Compound & Space group & Theory & Result & measured \\
\hline
CuCrV4O12 & C2 & r2SCAN+U & slope of E_g versus pressure -14.1 meV/GPa; calculated bandgap volume deformation potential α_V 1.03 eV; calculated slope of the minimum direct gap vs. ln(V/V_0) 0.34 eV; normalized volume derivative of the magnetic moment, (V/M)(dM/dV) -0.13; bulk modulus (K) 73.4 GPa & - \\
Ca3ZnN & Pm-3m & r²SCAN & slope of E_g versus pressure -11.4 meV/GPa; calculated bandgap volume deformation potential α_V 0.58 eV; calculated slope of the minimum direct gap vs. ln(V/V_0) -0.01 eV; normalized volume derivative of the magnetic moment, (V/M)(dM/dV) -0.12; bulk modulus (K) 51.3 GPa & - \\
double perovskite Ca₂MgTeO₆ & - & r²SCAN & slope of E_g versus pressure 61.5 meV/GPa; calculated bandgap volume deformation potential α_V -8.64 eV; calculated slope of the minimum direct gap vs. ln(V/V_0) -8.73 eV; bulk modulus (K) 141 GPa & - \\
NbVO₅ & P4/nmm & r²SCAN & slope of E_g versus pressure 2.4 meV/GPa; calculated bandgap volume deformation potential α_V -0.21 eV; calculated slope of the minimum direct gap vs. ln(V/V_0) -0.21 eV; bulk modulus (K) 85.9 GPa & - \\
Cu₆GaO₈Cl & Fm3̄m & r²SCAN & slope of E_g versus pressure -1.0 meV/GPa; calculated bandgap volume deformation potential α_V 0.17 eV; calculated slope of the minimum direct gap vs. ln(V/V_0) 0.62 eV; normalized volume derivative of the magnetic moment, (V/M)(dM/dV) 0.35; bulk modulus (K) 170 GPa & - \\
Sr₂AuSb & Fm3̄m & r2SCAN+rVV10 & slope of E_g versus pressure -28.4 meV/GPa; calculated bandgap volume deformation potential α_V 1.22 eV; bulk modulus (K) 42.9 GPa & - \\
CsTlWS₄ & P2₁/m & r2SCAN+rVV10 & slope of E_g versus pressure -69.3 meV/GPa; calculated bandgap volume deformation potential α_V 1.35 eV; calculated slope of the minimum direct gap vs. ln(V/V_0) 0.88 eV; bulk modulus (K) 19.5 GPa & - \\
orthorhombic gallium sesquiselenide & - & r2SCAN+rVV10 & slope of E_g versus pressure 47.7 meV/GPa; calculated bandgap volume deformation potential α_V -1.77 eV; calculated slope of the minimum direct gap vs. ln(V/V_0) -1.60 eV; bulk modulus (K) 37.0 GPa & Ga2Se3 (Cc): bulk modulus 51 GPa (powder, high-pressure X-ray diffraction) \\
C₂₁H₃₀AuF₆Sb & R3 & r2SCAN+rVV10 & slope of E_g versus pressure -105 meV/GPa; calculated bandgap volume deformation potential α_V 1.49 eV; calculated slope of the minimum direct gap vs. ln(V/V_0) 1.45 eV; bulk modulus (K) 14.2 GPa & - \\
NaGaBr4 & Pnma & r2SCAN+rVV10 & slope of E_g versus pressure -48.7 meV/GPa; calculated bandgap volume deformation potential α_V 0.59 eV; calculated slope of the minimum direct gap vs. ln(V/V_0) 0.59 eV; bulk modulus (K) 12.2 GPa & - \\
Mg₂ZrPt & F4̄3m & r²SCAN & slope of E_g versus pressure 19.2 meV/GPa; calculated bandgap volume deformation potential α_V -2.12 eV; calculated slope of the minimum direct gap vs. ln(V/V_0) -1.29 eV; bulk modulus (K) 110 GPa & - \\
ZnNiTiO₄ & Imma & r2SCAN+U & slope of E_g versus pressure -7.6 meV/GPa; calculated bandgap volume deformation potential α_V 1.39 eV; calculated slope of the minimum direct gap vs. ln(V/V_0) 1.47 eV; normalized volume derivative of the magnetic moment, (V/M)(dM/dV) 0.03; bulk modulus (K) 182 GPa & - \\
FeOF & P42/m & r2SCAN+U & slope of E_g versus pressure 3.9 meV/GPa; calculated bandgap volume deformation potential α_V -0.57 eV; calculated slope of the minimum direct gap vs. ln(V/V_0) -0.04 eV; normalized volume derivative of the magnetic moment, (V/M)(dM/dV) 0.10; bulk modulus (K) 144 GPa & - \\
Rb₂P₂S₆ & Immm & r2SCAN+rVV10 & slope of E_g versus pressure -86.3 meV/GPa; calculated bandgap volume deformation potential α_V 1.20 eV; calculated slope of the minimum direct gap vs. ln(V/V_0) 1.07 eV; bulk modulus (K) 13.8 GPa & - \\
C₁₀H₈Cl₂HgN₂S₂ & C2/c & r2SCAN+rVV10 & slope of E_g versus pressure -230 meV/GPa; calculated bandgap volume deformation potential α_V 2.56 eV; calculated slope of the minimum direct gap vs. ln(V/V_0) 1.89 eV; bulk modulus (K) 11.1 GPa & - \\
CoAs₂O₆ & P3̄1m & r2SCAN+U & slope of E_g versus pressure 17.3 meV/GPa; calculated bandgap volume deformation potential α_V -2.72 eV; calculated slope of the minimum direct gap vs. ln(V/V_0) -2.16 eV; normalized volume derivative of the magnetic moment, (V/M)(dM/dV) 0.00; bulk modulus (K) 157 GPa & - \\